First-principles data

1. TlH2AsO4 in Fdd2: DFT-HSE06 calculated smallest valence-to-conduction band separation at the same k-point 5.51 eV, calculated band gap with SOC 5.25 eV, calculated SOC-corrected minimum direct gap 5.33 eV
2. Mg2Rb3Cl7 in I4/mmm: DFT-HSE06 calculated smallest valence-to-conduction band separation at the same k-point 6.47 eV, calculated band gap with SOC 6.15 eV
3. NbFeSr2O6 in Fm-3m: DFT-HSE06 calculated smallest valence-to-conduction band separation at the same k-point 3.56 eV
4. Mo3ThRb2O12 in C2/c: DFT-HSE06 calculated smallest valence-to-conduction band separation at the same k-point 5.04 eV, calculated band gap with SOC 5.04 eV, calculated SOC-corrected minimum direct gap 5.04 eV
5. MgRb2GeTe4 in I-42m: r2SCAN+rVV10 calculated smallest valence-to-conduction band separation at the same k-point 1.18 eV, calculated band gap with SOC 0.85 eV
6. V3Mg4NaO12 in I-42d: DFT-r2SCAN calculated smallest valence-to-conduction band separation at the same k-point 3.76 eV
7. Ra3Si6O9N4 in P3: DFT-HSE06 calculated smallest valence-to-conduction band separation at the same k-point 5.91 eV, calculated band gap with SOC 5.65 eV, calculated SOC-corrected minimum direct gap 5.85 eV
8. CoKO2 in I-42d: DFT-HSE06 calculated smallest valence-to-conduction band separation at the same k-point 2.78 eV
9. GdI3O9 in P2_1/c: DFT-r2SCAN calculated smallest valence-to-conduction band separation at the same k-point 4.03 eV, calculated band gap with SOC 3.91 eV
10. Cs3AuTe2 in R-3c: DFT-HSE06 calculated smallest valence-to-conduction band separation at the same k-point 2.76 eV, calculated band gap with SOC 2.54 eV, calculated SOC-corrected minimum direct gap 2.54 eV
11. AgCaSb in Pnma: DFT-HSE06 calculated smallest valence-to-conduction band separation at the same k-point 0.81 eV, calculated band gap with SOC 0.32 eV, calculated SOC-corrected minimum direct gap 0.72 eV
12. VNaI4 in P-1: r2SCAN+U+rVV10 calculated smallest valence-to-conduction band separation at the same k-point 0.86 eV, calculated band gap with SOC 0.33 eV
13. MgCd2Cl6 in C2/m: DFT-HSE06 calculated smallest valence-to-conduction band separation at the same k-point 5.33 eV, calculated band gap with SOC 5.20 eV
14. Ba4BiAsBr2 in P2/m: DFT-HSE06 calculated smallest valence-to-conduction band separation at the same k-point 1.26 eV, calculated band gap with SOC 0.93 eV, calculated SOC-corrected minimum direct gap 0.93 eV
15. Ti2CoS4 in Fd-3m: DFT-HSE06 calculated smallest valence-to-conduction band separation at the same k-point 1.01 eV
16. MoO3 in Cmcm: GW (G₀W₀@r2SCAN) calculated smallest valence-to-conduction band separation at the same k-point 3.15 eV, renormalisation factor Z at the valence-band maximum 0.72, QP renormalization factor Z_CBM 0.77, calculated band gap with SOC 3.03 eV, calculated SOC-corrected minimum direct gap 3.15 eV; vs expt.: MoO3 (Pnma): band gap 2.9 eV (crystalline); MoO3 (orthorhombic alpha-MoO3, Pnma): smallest direct gap 3.2 eV (nanostructure, diffuse reflectance spectroscopy)
17. SnAgNaCl4 in Imma: DFT-HSE06 calculated smallest valence-to-conduction band separation at the same k-point 3.73 eV, calculated band gap with SOC 3.52 eV, calculated SOC-corrected minimum direct gap 3.69 eV
18. Ba2SeO5 in I4mm: DFT-HSE06 calculated smallest valence-to-conduction band separation at the same k-point 3.86 eV, calculated band gap with SOC 3.86 eV
19. Ba2GaNpO6 in Fm-3m: DFT-r2SCAN calculated smallest valence-to-conduction band separation at the same k-point 0.92 eV, calculated band gap with SOC 0.57 eV
20. YTl3Cl6 in C2: DFT-HSE06 calculated smallest valence-to-conduction band separation at the same k-point 4.63 eV, calculated band gap with SOC 4.35 eV, calculated SOC-corrected minimum direct gap 4.35 eV
21. Tl6Ge2O7 in P-3: DFT-r2SCAN calculated smallest valence-to-conduction band separation at the same k-point 1.88 eV, calculated band gap with SOC 1.74 eV
22. BiHSe2O6 in Cc: DFT-HSE06 calculated smallest valence-to-conduction band separation at the same k-point 4.99 eV, calculated band gap with SOC 4.05 eV, calculated SOC-corrected minimum direct gap 4.24 eV
23. PbSb2O6-type CaSb2O6: DFT-HSE06 calculated smallest valence-to-conduction band separation at the same k-point 5.10 eV, calculated band gap with SOC 4.79 eV, calculated SOC-corrected minimum direct gap 5.11 eV; vs expt.: band gap 3.6 eV (layered structure)
24. RbSb in P2_12_12_1: r2SCAN+rVV10 calculated smallest valence-to-conduction band separation at the same k-point 0.84 eV, calculated band gap with SOC 0.81 eV; vs expt.: band gap 0.88 eV